27H-SiC (space group P3m1) by HSE -> unit cell dimension a 3.073 Å, lattice parameter c 67.86 Å, density ρ 3.239 g/cm3, mean distance to the closest neighbouring atom 1.882 Å, shortest C–neighbor distance in the first coordination shell 1.881 Å, maximum first-shell bond length around carbon 1.890 Å; vs expt.: a = 3.079, c = 67.996 Å (27H); SiC (6H, P63mc): density = 3.22 g/cm³ (ceramic, commercial pressure-densified, proprietary additives)
TiSn3Se8, sheet, +1.5% uniaxial strain in its plane, at right angles to a shortest lattice vector by HSE -> unit cell dimension a 3.747 Å, lattice parameter b 13.32 Å, mean distance to the closest neighbouring atom 2.647 Å, geometric thickness (center to center of the outermost atoms) 3.147 Å, shortest Ti–neighbor distance in the first coordination shell 2.584 Å, maximum first-shell bond length around titanium 2.619 Å
Ag3In2Sn3 (space group R-3m) by r²SCAN (remark: doubtful: the k-mesh, or the interpolation on it, may be too coarse) -> unit cell dimension a 6.951 Å, lattice parameter c 13.28 Å, mean distance to the closest neighbouring atom 2.987 Å
C₁₀H₁₈ (space group #14), at 1.5 gigapascals by HSE06+D3 -> unit cell dimension a 4.997 Å, lattice parameter b 10.02 Å, lattice parameter c 8.903 Å, density ρ 1.229 g/cm3, mean distance to the closest neighbouring atom 1.094 Å, shortest H–neighbor distance in the first coordination shell 1.090 Å; vs expt.: C10H18 (P21/c): a = 5.264 Å (100 K, synchrotron powder X-ray diffraction, on the paper's own axes)
niobium ruthenium germanide NbRu₅Ge₄ (space group #123) by r²SCAN -> unit cell dimension a 3.004 Å, lattice parameter c 15.52 Å, density ρ 10.54 g/cm3, mean distance to the closest neighbouring atom 2.598 Å
Ti3Au5 (space group P4/mmm) by r²SCAN -> unit cell dimension a 3.429 Å, lattice parameter c 11.56 Å, density ρ 13.78 g/cm3, mean distance to the closest neighbouring atom 2.805 Å, shortest Ti–neighbor distance in the first coordination shell 2.799 Å, maximum first-shell bond length around titanium 2.953 Å
Th₄N₂Bi₂SO (space group #21) by r²SCAN -> unit cell dimension a 5.952 Å, lattice parameter b 13.26 Å, lattice parameter c 5.953 Å, density ρ 10.05 g/cm3, mean distance to the closest neighbouring atom 2.628 Å
tungsten tantalum boride W₃TaB₄ (space group #38), biaxial ε_∥ = +3%, (100) plane by r²SCAN -> unit cell dimension a 6.079 Å, lattice parameter b 3.291 Å, lattice parameter c 8.783 Å, density ρ 14.66 g/cm3, mean distance to the closest neighbouring atom 2.095 Å, shortest W–neighbor distance in the first coordination shell 2.342 Å
Pt₃SSe₃Te₂ (space group #8), biaxial ε_∥ = +2%, (001) plane by GGA-PBEsol -> unit cell dimension a 20.24 Å, lattice parameter b 3.902 Å, lattice parameter c 4.846 Å, density ρ 9.628 g/cm3, mean distance to the closest neighbouring atom 2.533 Å, shortest S–neighbor distance in the first coordination shell 2.398 Å
RbTaP₂O₈ (space group #12), +1.5% strain applied along the [001] axis by HSE -> unit cell dimension a 8.765 Å, lattice parameter b 5.215 Å, lattice parameter c 8.720 Å, density ρ 3.805 g/cm3, mean distance to the closest neighbouring atom 1.683 Å, shortest Ta–neighbor distance in the first coordination shell 1.935 Å
lead tin mercury telluride Pb₃SnHgTe₅ (space group #160) by HSE -> unit cell dimension a 4.540 Å, lattice parameter c 55.19 Å, density ρ 7.984 g/cm3, mean distance to the closest neighbouring atom 3.118 Å
Sc2In2P3F3 (space group C2) by HSE -> unit cell dimension a 11.67 Å, lattice parameter b 5.920 Å, lattice parameter c 6.877 Å, density ρ 3.800 g/cm3, mean distance to the closest neighbouring atom 2.261 Å, angle β between the conventional lattice vectors a and c 120.3 °
NaCl-type GaP by r²SCAN -> unit cell dimension a 5.119 Å, density ρ 4.987 g/cm3, mean distance to the closest neighbouring atom 2.559 Å; vs expt.: GaP (zinc-blende, F-43m): density = 4.129 g/cm³ (X-ray density from lattice constant)
C₁₈H₄I₄N₄S₄ (space group #2), at 2 gigapascals by HSE06+D3 -> unit cell dimension a 6.478 Å, lattice parameter b 7.840 Å, lattice parameter c 10.37 Å, density ρ 3.070 g/cm3, mean distance to the closest neighbouring atom 1.407 Å, average first-shell bond length around the I site 2.068 Å
lead cadmium fluoride PbCdF₄ (space group #123), at 20 gigapascals by HSE -> unit cell dimension a 3.757 Å, lattice parameter c 5.549 Å, density ρ 8.389 g/cm3, mean distance to the closest neighbouring atom 2.290 Å, shortest F–neighbor distance in the first coordination shell 2.267 Å, maximum first-shell bond length around fluorine 2.656 Å
Ca-Au-Cu compound Ca₂Au₂Cu₃ (space group #12) by r²SCAN -> unit cell dimension a 10.04 Å, lattice parameter b 4.400 Å, lattice parameter c 6.416 Å, density ρ 8.362 g/cm3, mean distance to the closest neighbouring atom 2.671 Å, angle β between the conventional lattice vectors a and c 111.4 °